{"formula": "Ba3SnTi2O9", "sg": "P4/mmm", "case": "under uniaxial strain of -0.8% in the [001] direction", "xc": "PET-OMat-S (machine-learned potential)", "volume per atom [Å3/atom]": 13.6}
{"formula": "Mg2Zn2SeTe3", "sg": "Fmm2", "case": "under uniaxial strain of -0.5% in the [100] direction", "xc": "MACE-MPA-0 (machine-learned potential)", "volume per atom [Å3/atom]": 30.3}
{"formula": "SbB3N4", "sg": "Imm2", "xc": "PBE+D3(BJ)", "volume per atom [Å3/atom]": 13.1}
{"formula": "SnSSe", "sg": "P6_3mc", "case": "+1.6% biaxial strain parallel to (0001)", "xc": "LDA", "volume per atom [Å3/atom]": 23.3}
{"formula": "Ru3Ir5", "sg": "Amm2", "xc": "PBEsol", "volume per atom [Å3/atom]": 13.8}
{"formula": "SnPBr", "sg": "P3m1", "case": "at 2 GPa", "xc": "rVV10", "volume per atom [Å3/atom]": 26.1}
{"formula": "TiO2", "sg": "P6_222", "case": "-1.5% biaxial strain parallel to (11-20)", "experimental value": "unstrained TiO2 (P42/mnm): volume = 10.39 Å³/atom (diffraction)", "xc": "PBEsol", "volume per atom [Å3/atom]": 19.5}
{"formula": "CuAlO2", "sg": "Pna21", "case": "+2% biaxial strain in the (010) plane", "experimental value": "unstrained CuAlO2 (R-3m): volume = 10.04 Å³/atom (diffraction)", "xc": "rigid-ion Morse (force field)", "remark": "doubtful: it relaxed to a cell whose proportions differ from the given one's by over 8%", "volume per atom [Å3/atom]": 9.4}
{"formula": "PtCuAl4", "sg": "P4/mmm", "xc": "SevenNet-l3i5 (machine-learned potential)", "volume per atom [Å3/atom]": 17.4}
{"formula": "SnSi3O8", "sg": "Immm", "case": "-1.5% biaxial strain in the (010) plane", "xc": "rigid-ion Morse (force field)", "volume per atom [Å3/atom]": 9.1}
{"formula": "Rb2V4O9", "sg": "P4_2/m", "xc": "PBE+U", "volume per atom [Å3/atom]": 17.0}
{"formula": "InGaZnO4", "sg": "R3m", "case": "+1% biaxial strain parallel to (0001)", "xc": "PBE", "volume per atom [Å3/atom]": 12.3}
{"formula": "In4GaAlN6", "sg": "Cm", "xc": "GFN1-xTB (tight binding)", "volume per atom [Å3/atom]": 15.5}
{"formula": "PbSiSb2", "sg": "R3m", "case": "external pressure of 2 GPa", "xc": "rVV10", "volume per atom [Å3/atom]": 30.3}
{"formula": "MgSnSTe", "sg": "P4/mmm", "case": "external pressure of 1.5 GPa", "xc": "PBE", "volume per atom [Å3/atom]": 25.4}
{"formula": "Pr2CoC4", "sg": "Ibam", "xc": "PBE", "volume per atom [Å3/atom]": 14.7}
{"formula": "ordered Ta0.5Nb0.5C", "sg": "P-6m2", "case": "5 GPa, relaxed from P-6m2", "xc": "LDA", "volume per atom [Å3/atom]": 12.5}
{"formula": "NiAl4", "sg": "R-3m", "xc": "EAM (force field)", "remark": "doubtful: it relaxed to a cell whose proportions differ from the given one's by over 8%", "volume per atom [Å3/atom]": 15.6}
{"formula": "LaLu3S4", "sg": "Pm-3m", "xc": "PBE", "volume per atom [Å3/atom]": 21.2}
{"formula": "GaAlNP", "sg": "Pmm2", "case": "under uniaxial strain of -0.5% in the [100] direction", "xc": "MACE-MPA-0 (machine-learned potential)", "volume per atom [Å3/atom]": 15.3}
{"formula": "TlSe-type In0.5Ga0.5Se", "case": "-1.5% biaxial strain parallel to (110)", "xc": "LDA", "volume per atom [Å3/atom]": 23.4}
{"formula": "LiInO2", "sg": "I41/amd", "case": "+1.2% biaxial strain in the (001) plane", "xc": "PET-OMat-S (machine-learned potential)", "volume per atom [Å3/atom]": 11.5}
{"formula": "ZrGe3O8", "sg": "C222", "xc": "PBEsol", "volume per atom [Å3/atom]": 11.5}
{"formula": "Ge3Bi2Te6", "sg": "R3m", "case": "-0.8% biaxial strain in the (0001) plane", "experimental value": "unstrained Ge3Bi2Te6 (R3m): volume = 28.37 Å³/atom (diffraction)", "xc": "rev-vdW-DF2", "volume per atom [Å3/atom]": 30.5}
{"formula": "ordered Sn0.5Si0.5O2", "sg": "F-43m", "xc": "MACE-MPA-0 (machine-learned potential)", "volume per atom [Å3/atom]": 22.9}
{"formula": "GeSi2O6", "sg": "C2", "xc": "rigid-ion Morse (force field)", "volume per atom [Å3/atom]": 13.7}
{"formula": "LiBSe2", "sg": "Cm", "case": "at 10 GPa", "xc": "AM05", "volume per atom [Å3/atom]": 15.4}
{"formula": "Cs2Pb2ClBr5", "sg": "Fmm2", "xc": "r2SCAN", "volume per atom [Å3/atom]": 39.4}
{"formula": "TaVS5", "sg": "I4mm", "case": "external pressure of 3 GPa", "xc": "SevenNet-l3i5 (machine-learned potential)", "volume per atom [Å3/atom]": 30.1}
{"formula": "RhCuAl2", "sg": "P4mm", "xc": "BLYP", "volume per atom [Å3/atom]": 14.8}
{"formula": "ScInN2", "sg": "C2/m", "case": "+1% biaxial strain in the (001) plane", "xc": "PET-MAD-S 1.6 (machine-learned potential)", "volume per atom [Å3/atom]": 12.1}
{"formula": "ordered Ta0.5Nb0.5W", "sg": "F-43m", "case": "external pressure of 3 GPa", "xc": "r2SCAN", "volume per atom [Å3/atom]": 16.6}